First-principles data

## Al4TeSe2S in P3m1, Sn substituting for Al (site 4 of 4), under +0.75% of biaxial strain in the (0001) plane (on the ordered crystal's own axes), 6.25% Sn
PBE+D3(BJ) results
cell length a: 3.799 Å
lattice parameter c: 16.25 Å
average distance from the dopant site to its 4 nearest neighbors: 2.677 Å
change in cell volume per atom: 0.032 %

## Pb2HfTiO6 in Pmm2, Nb substituting for Ti, 1 in 4
PBEsol results
cell length a: 4.032 Å
cell parameter along the b axis: 7.999 Å
lattice parameter c: 4.191 Å
average distance from the dopant site to its 5 nearest neighbors: 1.974 Å
change in cell volume per atom: 0.813 %

## CuSn3O4 in P4mm
rev-vdW-DF2 results
cell length a: 3.845 Å
lattice parameter c: 9.047 Å
crystallographic density D_x: 6.006 g/cm³
mean nearest-neighbour distance: 2.136 Å
average distance d_avg from Cu to the 4 nearest atoms: 1.956 Å

## Ge₂SbGaTe₅ in P3m1
rev-vdW-DF2 results
cell length a: 4.200 Å
lattice parameter c: 16.72 Å

## Sn₂Au₄K in I4/mcm, La substituting for K (La_K), 1-in-4 replacement
r2SCAN results
cell length a: 8.813 Å
lattice parameter c: 8.433 Å
average distance from the dopant site to its 8 nearest neighbors: 3.282 Å
change in cell volume per atom: -1.759 %

## barium aluminum tantalate in P4/mmm
PBE results
cell length a: 4.031 Å
lattice parameter c: 8.093 Å
crystallographic density D_x: 7.307 g/cm³
mean nearest-neighbour distance: 2.147 Å
average distance d_avg from Ta to the 6 nearest atoms: 2.006 Å

## sodium chloride
PBEsol results
cell length a: 5.594 Å
crystallographic density D_x: 2.217 g/cm³
mean nearest-neighbour distance: 2.797 Å
average distance d_avg from Cl to the 6 nearest atoms: 2.797 Å
experiment: a = 5.65 Å, density = 2.164 g/cm³ (from X-ray lattice constant)

## monoclinic silver carbonate
PBEsol results
cell length a: 3.140 Å
cell parameter along the b axis: 9.584 Å
lattice parameter c: 4.948 Å
crystallographic density D_x: 6.180 g/cm³
mean nearest-neighbour distance: 1.587 Å
lattice angle β of the conventional cell: 95.71 °
experiment: a = 4.852, b = 9.549, c = 3.254 Å (295 K, synchrotron X-ray powder diffraction, on the paper's own axes), density = 6.077 g/cm³ (given as specific gravity)

## SnGe₃O₈ in P2
PBEsol results
cell length a: 4.444 Å
cell parameter along the b axis: 5.444 Å
lattice parameter c: 4.911 Å
crystallographic density D_x: 6.495 g/cm³
mean nearest-neighbour distance: 1.886 Å
lattice angle β of the conventional cell: 91.37 °

## Cs₂ClBr in P4/mmm, S substituting for Br (S_Br), doped with 25% sulfur and biaxially strained by +1.2% in the (001) plane
PBEsol results
cell length a: 4.203 Å
lattice parameter c: 8.297 Å
average distance from the dopant site to its 14 nearest neighbors: 3.885 Å
change in cell volume per atom: 0.239 %

## TaNb3Al12 in Pmmm
PBE results
cell length a: 3.852 Å
cell parameter along the b axis: 7.706 Å
lattice parameter c: 8.616 Å

## NbMoS₄, 2D sheet
PBEsol results
cell length a: 3.233 Å
cell parameter along the b axis: 5.601 Å
mean nearest-neighbour distance: 2.410 Å
vertical distance between the top and bottom atoms: 3.117 Å
average distance d_avg from Nb to the 6 nearest atoms: 2.441 Å

## TiZr3SSe7 in P3m1, Sb substituting for Se (site 5 of 7), 1 in 21
PBE+D3(BJ) results
cell length a: 3.660 Å
lattice parameter c: 23.73 Å
average distance from the dopant site to its 3 nearest neighbors: 2.927 Å
change in cell volume per atom: -0.358 %

## CoFe₅ in Cmmm
PBE results
cell length a: 2.833 Å
cell parameter along the b axis: 4.019 Å
lattice parameter c: 12.06 Å

## ZrNiP₂ in P4/nmm
PBE results
cell length a: 3.612 Å
lattice parameter c: 8.951 Å
crystallographic density D_x: 6.024 g/cm³
mean nearest-neighbour distance: 2.464 Å
shortest interatomic distance: 2.281 Å

## ZrSiC2 in P63mc, under +1% of biaxial strain in the (0001) plane (on the ordered crystal's own axes)
PBEsol results
cell length a: 3.319 Å
lattice parameter c: 11.18 Å